Computed values

GGA-PBE predicts that PbGeCl4 (R-3m) has a mean electron mass of 0.50 electron masses.
r²SCAN gives TiNb2HfO8 (Pm) (uniaxial [100] strain of +2.4%, laterally clamped) a density of states within about 0.4 eV of the Fermi level of 0.433 states/eV per atom, an energy relative to the unstrained cell of 5.694 meV/atom and a uniaxial stress, positive in tension of 7.088 GPa.
GW (G₀W₀@PBE) predicts that NbScO4 (P-4m2) (in the YNbO4 lattice) has a theoretical band gap of 2.92 eV. Measurements on unstrained NbScO4 (monoclinic wolframite-type, P2/c) find a band gap of 4.8 eV (powder, UV-vis diffuse reflectance).
r²SCAN+SOC gives a 2D form of TeMoO6 (remark: doubtful) an electron affinity of 7.67 eV.
GGA-PBEsol predicts that ZnSiO3 (Ibam) (biaxial ε_∥ = +1.5%, (001) plane) has a lattice constant a of 9.512 Å, a lattice constant b of 11.11 Å, a lattice constant c of 5.448 Å, a density of 3.263 g/cm³, a mean distance to the nearest neighbour of 1.702 Å and a shortest distance from O to its first shell of neighbours of 1.641 Å. When unstrained ZnSiO3 (ilmenite, R-3) is measured, the density is 5.253 g/cm³ (X-ray density, powder X-ray diffraction).
r²SCAN+rVV10 predicts that SnSSe (C2/m) (uniaxially strained by -0.5% along [010]) (remark: doubtful: the k-points may have missed a band edge, or a crossing of bands) has a hole mass (harmonic mean over directions) of 0.689 m_e.
LDA gives InGaS2 (P-3m1) (-1.5% biaxial strain in the (0001) plane) a theoretical band gap of 1.07 eV.
GGA-PBEsol predicts that Co4Pd (I4/mmm) (remark: doubtful) has a density of states within about 0.2 eV of the Fermi level of 1.083 states/eV per atom.
GGA-PBE predicts that TiSnPb2O6 (R3m) (biaxial ε_∥ = -2%, (0001) plane) has a strain normal to the (0001) plane of 1.331 %.
r²SCAN gives Ga4CdZnO8 (F-43m) a density of 6.316 g/cm³, a mean distance to the nearest neighbour of 2.005 Å, a lattice constant a of 8.504 Å and a mean distance from the Ga site to its 6 nearest neighbours of 2.007 Å.
GGA-PBEsol gives Sn2Ni3Ag3 (P-4m2) a density of states within about 0.2 eV of the Fermi level of 0.504 states/eV per atom.
LDA (VWN) gives ReMoS4 (P-3m1) a theoretical band gap of 0.00 eV.
r²SCAN gives Li3SbTe4 (Pmm2) a density of states within about 0.4 eV of the Fermi level of 0.367 states/eV per atom.
GGA-PBEsol gives MgZnHfSnO6 (R3) (-1.2% uniaxial strain along [0001]) a volume of 11.3 Å³ per atom.
GGA-PBE predicts that Sn2GeSiO8 (P2/m) (biaxial ε_∥ = +1.5%, (001) plane) has a mean electron mass of 0.22 electron masses.
PET-MAD-S 1.6 (machine-learned potential) gives InBiPbTe4 (I-4m2) a volume of 35.6 Å³ per atom.